1. hcp Co (space group P63/mmc), -0.8% biaxial strain in the (0001) plane: MEAM (force field) mean atomic volume 10.9 A^3/atom; vs observed: unstrained Co (P63/mmc): volume = 11.08 Å³/atom (diffraction)